DFT results

DFT-r2SCAN gives Cu₂ZnGeTe₃S [Cm] (+2.4% uniaxial strain along [010]) a lattice parameter a of 8.231 Å, a cell length b of 8.502 Å, a cell parameter along the c axis of 7.024 Å, a mass density of 5.634 g/cm^3, an average nearest-neighbor distance of 2.412 Å and a shortest S nearest-neighbour distance of 2.280 Å.
BEEF-vdW gives Si₂CSn [Fmm2] (-3% biaxial strain in the (010) plane) a strain energy of 23.07 meV/atom and a mean biaxial stress (tension positive) of -6.622 GPa.
PET-OMat-S (machine-learned potential) predicts that Mg₂GaPN₄ [Pmn2₁] (+1.6% biaxial strain in the (001) plane) has a volume of 11.5 A^3/atom.
DFT-PBEsol gives La₄GePTe₂ [P2/m] a ΔH_f of -1.47 eV atom⁻¹.
rVV10 gives Cu3Ge [Pm-3m] a computed bandgap of 0.00 eV.
r²SCAN+SOC gives Ir₆Zn₃ZrAl₂ [Immm] a volume of 14.2 A^3/atom.
DFT-HSE06 predicts that Pd2Ag2Al [Fmmm] has a density of states within about 0.4 eV of the Fermi energy of 0.232 states/eV per atom.
rSCAN gives NbSi₂ [Cmcm] (+1.2% biaxial strain in the (001) plane) a density of states within about 0.2 eV of the Fermi energy of 0.384 states/eV per atom.
AM05 gives CsBiN [C2/m] a density of states within about 0.2 eV of the Fermi energy of 0.580 states/eV per atom.
DFT-PBEsol gives InGa₂AlO₆ [R3̄] a second-order elastic constant C13 of 79.91 GPa, a second-order elastic constant C33 of 264.6 GPa, a second-order elastic constant C44 of 66.20 GPa, a Hill-averaged Poisson ratio of 0.278, a longitudinal wave speed c_L in a polycrystal of 7.106 km s⁻¹ and a transverse sound velocity v_t of the polycrystalline aggregate of 3.941 km s⁻¹.
DFT-r2SCAN predicts that Zn₂GaAl₃O₈ [R3̄m] (+2.4% biaxial strain in the (0001) plane, other dimensions held) has a strain energy of 16.44 meV/atom and a mean biaxial stress (tension positive) of 10.82 GPa.
DFT-PBEsol predicts that NbWMo₄ [P3m1] has an ab-plane ρ × λ of 7.225 10⁻¹⁶ Ω m², a ρλ product along [001] of 7.029 10⁻¹⁶ Ω m², a Hill-averaged Poisson ratio of 0.303, a longitudinal wave speed c_L in a polycrystal of 6.118 km s⁻¹, a transverse sound velocity v_t of the polycrystalline aggregate of 3.255 km s⁻¹ and a Debye characteristic temperature from elastic data of 432.4 K.
vdW-DF-cx predicts that CaAlF6 [Fm-3m] has a Hill-averaged Poisson ratio of 0.340.
DFT-HSE06 predicts that SrZrO₃ [Imma] has a volume of 13.9 A^3/atom. Measurements on SrZrO3 (Pnma) find a volume of 13.79 Å³/atom (diffraction).
DFT-PBEsol predicts that In₂S₃ [C2/c] (remark: without LO-TO splitting) has a highest phonon wavenumber at q = 0 (without LO–TO splitting) of 309 cm^-1. When In2S3 (beta, I41/amd) is measured, the highest zone-centre phonon is 368 cm⁻¹ (300 K, Raman).
DFT (LDA) predicts that Au₄ZnGe₂ [P4/mmm] has a computed bandgap of 0.00 eV.
AM05 gives ordered Ta₀.₅Nb₂.₅Si [P4̄m2] a computed bandgap of 0.00 eV.
DFT-PBEsol predicts that ordered Mo₀.₅W₀.₅Co₃ [Cmmm] has a density of states within about 0.4 eV of the Fermi energy of 1.103 states/eV per atom, a spin polarization P close to the Fermi level of -16.85 %, a polycrystalline shear modulus in the Voigt-Reuss-Hill approximation of 142.2 GPa, an E_VRH of 365.4 GPa, a Γ-point frequency of the computational cell's topmost phonon branch of 276.6 cm^-1 and a maximum local spin moment of 0.973 μB.
DFT (LDA) predicts that ordered AlP₀.₅Sb₀.₅ [R3m] has a volume of 24.0 A^3/atom.
DFT-PBEsol predicts that ZrReSn₂S₈ [C2/m] has a min. optical phonon freq. at Γ (imag. as negative) of 12.89 cm^-1.
DFT-HSE06 predicts that K₃RbGe₂As₄ [Cm] has a computed min. direct gap of 1.804 eV.
BLYP gives AgPdSn₂ [P4/mmm] (on the lattice of AgInSn2) a computed bandgap of 0.00 eV.
DFT-HSE06 gives Ag₃SbO₄ [P4̄3n] (+2% uniaxial strain along [110], other dimensions held) (remark: doubtful) a computed bandgap of 0.81 eV.
DFT-r2SCAN gives BaSrFe₄P₂As₂ [Amm2] a mean separation ⟨d⟩ between barium and its 22 closest neighbors of 3.592 Å.